face-centered tetragonal In: theory against experiment

Longitudinal speed of sound: lab: 2.56 km/s (polycrystal, 293 K); 2460 m/s, or 2.46 km/s (A6 (tetragonal)); 2.5 km/s | calculated: DFT-PBEsol 2.603 km/s; optB88-vdW 2.45 km/s; vdW-DF2 1.99 km/s; vdW-DF-cx 2.73 km/s; BEEF-vdW 2.26 km/s; DFT (LDA) 2.79 km/s; PBE+D3 2.518 km/s; optB86b-vdW 2.64 km/s; DFT (r2SCAN) 2.61 km/s; vdW-DF3-opt2 2.6 km/s; RPBE 2.34 km/s; DFT-PBE 2.401 km/s; revTPSS 2.83 km/s; rev-vdW-DF2 2.57 km/s
C33: lab: 44.9 GPa (tetragonal, single crystal); 44.4 GPa (single crystal, 293 K) | calculated: SevenNet-l3i5 (machine-learned potential) 37.74 GPa; vdW-DF-cx 50.9 GPa; PBE+D3 43.14 GPa; optB86b-vdW 45.8 GPa; r2SCAN+SOC 48.29 GPa; DFT (r2SCAN) 41.8 GPa; DFT-PBEsol 48.87 GPa; revTPSS 56.3 GPa; AM05 51.3 GPa; vdW-DF3-opt2 44.2 GPa; PET-MAD-S 1.6 (machine-learned potential) 48.5 GPa; optB88-vdW 30.65 GPa; DFT-PBE 38.9 GPa; DFT (LDA) 52.95 GPa
Volume: lab: 25.49 Å³/atom (diffraction); 26.02 Å³/atom (diffraction); 26.14 Å³/atom (diffraction) | calculated: B3LYP 29.41 Å³/atom; CHGNet 0.3.0 (machine-learned potential) 27.75 Å³/atom; DFT-PBE 27.5 Å³/atom; RPBE 28.34 Å³/atom; PBEsol+D3(BJ) 24.26 Å³/atom; vdW-DF2 32.92 Å³/atom; DFT-PBEsol 25.57 Å³/atom; DFT (LDA) 24.71 Å³/atom; BLYP 31 Å³/atom; PW91 27.39 Å³/atom; PBE0 26.48 Å³/atom; PET-MAD-S 1.6 (machine-learned potential) 26.01 Å³/atom; hybrid DFT (HSE06) 26.64 Å³/atom; DFT (r2SCAN) 26.3 Å³/atom